| compound | symmetry | method | result | expt. |
|---|---|---|---|---|
| Eu2HfO5 | Cc, no. 9 | DFT (r2SCAN) | mass per unit volume 8.24 g/cc; formation energy ΔE_cp relative to the most competing phases 51 meV/atom; cohesive energy 6.49 eV/atom | - |
| La3Zn11 | Immm | DFT-PBE | ΔE_f -0.33 eV/atom | - |
| LiNi8 | I4/mmm, no. 139 | DFT (r2SCAN) | maximum magnetic moment on an individual atom 0.76 μ_B; saturation magnetisation μ_0M_s 0.66 T; absolute spin polarisation at the Fermi level 78 %; E(lowest non-FM order) − E(FM) 59.6 meV per magnetic atom | - |
| Ta3Ni4IrPt2 | C2/m, no. 12 | DFT (r2SCAN) | mass per unit volume 16.22 g/cc; cohesive energy 6.61 eV/atom; density of states at the Fermi energy 0.418 per eV per atom | - |
| NaGaH4 | Ama2 | hybrid DFT (HSE06) | theoretical smallest direct gap 6.43 eV | - |
| NbNiOs2 | P4/mmm, no. 123 | DFT (r2SCAN) | average volume per atom 14.0 Å³ per atom | - |
| barium titanium oxide | I-43m, no. 217 | DFT (r2SCAN) | G 64 GPa; Young's modulus E 162 GPa | BaTiO3 (P4mm): shear modulus 37 GPa (298 K), Young's modulus 110 GPa |
| dilead molybdate | C2/m, no. 12 | r2SCAN+U | average volume per atom 17.5 Å³ per atom | volume 16.98 Å³/atom (diffraction) |
| K3Ca2U3S8 | R-3m, no. 166 | DFT (r2SCAN) | maximum magnetic moment on an individual atom 2.55 μ_B; saturation magnetisation μ_0M_s 0.00 T; absolute spin polarisation at the Fermi level 0.0 %; E(lowest non-FM order) − E(FM) -16 meV per magnetic atom | - |
| Ba2YO2(AsO4) | Amm2, no. 38 | PBEsol, harmonic | PBEsol frequency of the lowest zone-center optical mode (imaginary given as negative) 59 cm⁻¹; ω_max(Γ) (PBEsol, no NAC) 798 cm⁻¹; PBEsol frequency of the softest cell-doubling mode (negative values denote imaginary modes) -53 cm⁻¹; most negative phonon frequency (PBEsol, 0 if no imaginary modes) -53 cm⁻¹; maximum phonon frequency (PBEsol) 847 cm⁻¹ | - |
| Na5Cu3Au2O10 | P-1, no. 2 | hybrid DFT (HSE06) | theoretical smallest direct gap 2.38 eV | - |
| K3Sc2Sb3 | C2/m, no. 12 | DFT (r2SCAN) | mass per unit volume 3.56 g/cc; cohesive energy 3.01 eV/atom | - |
| Nb2IrZn3 | P63/mmc, no. 194 | DFT (r2SCAN) | net magnetization 0.00 μB/atom | - |
| Ta2ReCo | Fm-3m, no. 225 | DFT (r2SCAN) | net magnetization 0.42 μB/atom | - |
| Ta5W4Os9Rh2 | I4/m, no. 87 | DFT-PBE | average volume per atom 15.7 Å³ per atom | - |
| Mg2PI | R-3m, no. 166 | DD-RSH-CAM with spin-orbit coupling | theoretical bandgap energy 1.90 eV | - |